Calculated properties

TM predicts that Fe$_{3}$ScSr$_{2}$O$_{9}$ (#164) has a calculated E$_{g}$ of 0.00 eV.
HSE06 gives Zn$_{4}$Ag$_{4}$Pd (#139) a calculated E$_{g}$ of 0.00 eV.
rev-vdW-DF2 gives PdTa$_{2}$S$_{6}$ (#12) (+1.5% (001) biaxial strain, out-of-plane dimension fixed) a calculated E$_{g}$ of 0.00 eV. In the lab, PdTa2S6 (C2/m) shows a band gap of 0.82 eV (nanostructure, 3 layers).
LDA gives Nb$_{2}$TaSe$_{6}$H$_{3}$ (#9) a calculated E$_{g}$ of 1.37 eV.
M05-2X gives SrSi4O9 (P-6c2) (on the lattice of BaSi4O9) a calculated E$_{g}$ of 9.03 eV.
MVS predicts that Sb$_{2}$Se$_{3}$ (#167) has a calculated E$_{g}$ of 0.78 eV. When Sb2Se3 (Pnma) is measured, the band gap is 1.2 eV (300 K).
HSE06 gives Zn$_{2}$Ca$_{6}$N (#225) (same cell size and shape as Ca$_{6}$Mg$_{2}$N) a calculated E$_{g}$ of 0.00 eV.
HSE06 predicts that VHfSe$_{3}$Te (#156) (same cell size and shape as HfTaSe$_{3}$Te) has a calculated E$_{g}$ of 0.00 eV.
mBEEF gives Mg$_{3}$AuRh$_{4}$ (#141) a calculated E$_{g}$ of 0.00 eV.
LDA predicts that Ni$_{3}$S$_{4}$ (#166) has a calculated E$_{g}$ of 0.00 eV.
GW (G0W0@HSE06) gives PbNi2Br6 (P-31m) a calculated E$_{g}$ of 4.56 eV.
optB88-vdW gives Y$_{2}$In$_{2}$B$_{3}$N$_{7}$ (#44) (remark: doubtful: the gap is so narrow that the bands may be crossed or inverted) a calculated E$_{g}$ of 0.07 eV.